Computed values

Task: estimate the LDA result for ordered Zr0.5Ti0.5N (P2/m).
Answer: density of electronic states g(E) within roughly 0.4 eV on either side of the Fermi level 0.370 states/eV per atom

Task: estimate the PBEsol result for Al3Pt2Ti (P-3m1).
Answer: density of electronic states g(E) within roughly 0.2 eV on either side of the Fermi level 0.754 states/eV per atom

Task: estimate the optB88-vdW result for cubic perovskite AlYO3.
Answer: elastic constant C44 155.1 GPa

Q: What does PET-OMat-S (machine-learned potential) give for MnTlO3 (R3c)?
A: The volume is 12.3 Å³/atom.

Q: What does GFN1-xTB (tight binding) give for zinc-blende InP (F-43m) (+2.4% biaxial strain in the (001) plane)?
A: The volume is 27.1 Å³/atom.
In the lab, unstrained InP (F-43m) shows a volume of 25.03 Å³/atom (diffraction).

Task: estimate the PBE result for Mg5SSe3Te (Imm2).
Answer: electron effective mass 0.21 m_0

Task: estimate the PW91 result for a two-dimensional (2D) nanosheet of ZnSnSSe.
Answer: calculated minimum vertical band gap 0.734 eV

Task: estimate the PBE+D3(BJ) result for CdCl2 (R-3m) (+1.5% uniaxial strain along [1-100], other dimensions held).
Answer: lowest zone-centre optic mode frequency (negative when imaginary) 124.0 cm^-1

Q: What does PBEsol give for TlMo3Te3 (P6_3/m) (-2.4% uniaxial strain along [0001], other dimensions held)?
A: The E_strain is 9.719 meV per atom and the axial stress under uniaxial loading (tensile positive) is -5.128 GPa.

Task: estimate the PBE result for ScNaSi2O6 (C2/c).
Answer: volume 11.7 Å³/atom
In the lab, it shows a volume of 11.38 Å³/atom (diffraction).

Q: What does r2SCAN give for GeBi3SbSe7 (P3m1) (remark: doubtful: it includes the strain energy of another functional's geometry)?
A: The E_f is -0.34 eV/atom.

Q: What does SevenNet-l3i5 (machine-learned potential) give for Al2Y2ScN5 (R3m)?
A: The E_f is -1.30 eV/atom.

Task: estimate the PET-OMat-S+D3(BJ) (machine-learned potential) result for TiCaO3 (P4mm).
Answer: volume 11.9 Å³/atom
As measured, TiCaO3 (Pnma) has a volume of 11.18 Å³/atom (diffraction).

Q: What does LDA give for ordered Sc0.5Ga0.5N (P-4m2) (+1.5% uniaxial strain along [100])?
A: The volume is 12.6 Å³/atom.

Task: estimate the PET-OMat-S (machine-learned potential) result for ordered MoTiSi1.5Ge0.5 (Pm).
Answer: volume 15.3 Å³/atom

Q: What does PBEsol give for LaZn3C2 (P6/mmm)?
A: The volume is 13.3 Å³/atom.

Task: estimate the PBEsol result for Ga3PAs2 (Cc).
Answer: calculated E_g 0.87 eV

Task: estimate the PBEsol result for CoFe (Cmmm) (+1.5% uniaxial strain along [001]).
Answer: maximum distance from Fe to its first-shell neighbors 2.437 Å and avg. transverse strain ε_T -0.438 %

Task: estimate the MACE-MPA-0 (machine-learned potential) result for cinnabar HgTe (at 0.5 GPa).
Answer: volume 32.6 Å³/atom
In experiments on HgTe (F-43m) at ambient pressure, the volume is 33.50 Å³/atom (diffraction).

Task: estimate the Stillinger-Weber (force field) result for ordered Cd0.5Hg0.5Te (P-4m2) (at 1 GPa).
Answer: lowest zone-centre optic mode frequency (negative when imaginary) 64.07 cm^-1

Task: estimate the PET-MAD-S 1.6 (machine-learned potential) result for WTa3C4 (C2/c) (+0.8% uniaxial strain along [100]).
Answer: volume 10.9 Å³/atom

Task: estimate the r2SCAN result for normal spinel Ga2CoO4.
Answer: maximum spin magnetic moment on a single atom 2.660 μ_B

Task: estimate the r²SCAN+D3(BJ) result for ordered W0.5Mo0.5S0.75Te1.25 (Pm) (-0.75% uniaxial strain along [100]).
Answer: volume 22.9 Å³/atom

Q: What does PBEsol give for Al2NiRh (P4/mmm) (-3.6% biaxial strain in the (001) plane)?
A: The lowest zone-centre optic mode frequency (negative when imaginary) is 152.6 cm^-1.

Q: What does MACE-MPA-0+D3(BJ) (machine-learned potential) give for ordered Rb0.5Li0.5TaO3 (Fm-3m)?
A: The bulk modulus B is 190 GPa.

Task: estimate the PBE result for AsNbO4 (Pna2_1) (+1.6% uniaxial strain along [001]).
Answer: electron effective mass 2.64 m_0

Q: What does PBE give for PbSi4C5 (R3m) (+2.4% biaxial strain in the (0001) plane)?
A: The harmonic average of the effective mass of holes over crystal directions is 0.626 m_0, the E_strain is 18.08 meV per atom and the direction-averaged in-plane stress σ_ip (positive for tension) is 9.857 GPa.

Task: estimate the PBE result for VTaO5 (Pmn2_1) (-1.5% biaxial strain in the (100) plane).
Answer: volume 13.1 Å³/atom
Experiment gives unstrained VTaO5 (Pnma) a volume of 16.19 Å³/atom (diffraction).

Task: estimate the HSE06@PBE result for In2S3 (R-3c) (+3% biaxial strain in the (11-20) plane).
Answer: calculated minimum vertical band gap 1.274 eV
Experimentally, unstrained In2S3 (β, I41/amd) has a smallest direct gap of 2.03 eV (300 K, optical).

Task: estimate the AM05 result for C (Fd-3m).
Answer: calculated E_g 4.12 eV
Experimentally, C (Fd-3m) has a band gap of 5.3 eV (diamond, 0 K).

Q: What does HSEsol give for a two-dimensional (2D) nanosheet of HfS3 (on the lattice of TiS3) (remark: doubtful: the step to a band edge, which was taken from another method's bands, may not hold here)?
A: The calculated minimum vertical band gap is 1.095 eV.

Task: estimate the LDA result for CuLiO (Cmme).
Answer: harmonic average of the effective mass of holes over crystal directions 0.851 m_0